First-principles data

FeMnF5 (P-1, no. 2)
functional: r²SCAN+U
mean atomic volume: 13.1 Å3/atom

CuPtTi (I4mm, no. 107)
functional: r2SCAN
mean atomic volume: 14.4 Å3/atom

LiClO4 (Pnma, no. 62)
functional: r2SCAN
mean atomic volume: 11.8 Å3/atom
expt.: volume 11.91 Å³/atom (173 K, diffraction)

MnFeO3H (Pbca, no. 61)
functional: r²SCAN+U+rVV10
mean atomic volume: 9.6 Å3/atom

Zn2Gd2O5 (Pca21, no. 29)
functional: r2SCAN
mean atomic volume: 13.4 Å3/atom

Ru2SO6 (P-1)
functional: r²SCAN+rVV10
mean atomic volume: 12.8 Å3/atom

MgBe6C2N2 (P-4m2)
functional: r2SCAN
mean atomic volume: 7.6 Å3/atom

SnHfCo2O6 (P3, no. 143)
functional: r²SCAN+U+rVV10
mean atomic volume: 11.3 Å3/atom

FeCo3F12 (P-1, no. 2)
functional: r²SCAN+U
mean atomic volume: 14.5 Å3/atom

Co2F7 (C2/c, no. 15)
functional: r²SCAN+U
mean atomic volume: 12.2 Å3/atom

MoMn2F7 (C2221, no. 20)
functional: r²SCAN+U
mean atomic volume: 13.4 Å3/atom

Zr2VSi (C2/m)
functional: r2SCAN
mean atomic volume: 18.1 Å3/atom

HfFeNiO5 (Pbam, no. 55)
functional: r²SCAN+U
mean atomic volume: 9.9 Å3/atom

YV6W (P4/nmm)
functional: r2SCAN
mean atomic volume: 16.0 Å3/atom

Tl2InTaS5 (Pnma)
functional: r2SCAN
mean atomic volume: 25.7 Å3/atom

TiPt3Sb5 (P1)
functional: r²SCAN+rVV10
mean atomic volume: 22.2 Å3/atom

Ti5As2 (Cmmm, no. 65)
functional: r²SCAN+rVV10
mean atomic volume: 16.1 Å3/atom

Sc2Ba3P4 (C2/c, no. 15)
functional: r2SCAN
mean atomic volume: 29.2 Å3/atom

GeAs2Se5 (P1, no. 1)
functional: r²SCAN+rVV10
mean atomic volume: 26.4 Å3/atom

Ti2Sc4Fe4Cu8O21 (P1, no. 1)
functional: r²SCAN+U
mean atomic volume: 11.8 Å3/atom

Nb3Rh2As2 (P21/m)
functional: r²SCAN+rVV10
mean atomic volume: 15.7 Å3/atom

MnBaSbSe4 (C2/m, no. 12)
functional: r2SCAN
mean atomic volume: 32.0 Å3/atom

Mn3Ta3C (Fd-3m, no. 227)
functional: PBEsol
mean atomic volume: 12.8 Å3/atom

Sc2Ag3Ge3 (Amm2)
functional: r2SCAN
mean atomic volume: 18.2 Å3/atom

Pb4Fe3InO16B4 (P-1, no. 2)
functional: r²SCAN+U+rVV10
mean atomic volume: 12.8 Å3/atom

Rh2As (Fm-3m)
functional: r2SCAN
mean atomic volume: 15.4 Å3/atom

Al2Ni2O5 (P-1, no. 2)
functional: r²SCAN+U
mean atomic volume: 9.4 Å3/atom

tetragonal Na3SbS4
functional: HSE06
mean atomic volume: 23.7 Å3/atom
expt.: volume 23.39 Å³/atom (diffraction)

In2BaGe2As2 (R3m, no. 160)
functional: r²SCAN+rVV10
mean atomic volume: 27.9 Å3/atom

CuVSi2 (I4/mmm, no. 139)
functional: r2SCAN
mean atomic volume: 12.8 Å3/atom

SnFe2NiO6 (Pnnm, no. 58)
functional: r²SCAN+U
mean atomic volume: 11.1 Å3/atom

ZnBa2Sb2 (Ibam, no. 72)
functional: HSEsol
mean atomic volume: 34.9 Å3/atom
expt.: volume 35.37 Å³/atom (200 K, diffraction)